First-principles data

We ran Tersoff (force field) on germanium-IV and found that its mean atomic volume is 21.0 Å3/atom. When Ge (Fd-3m) is measured, the volume is 22.64 Å³/atom (298 K, diffraction).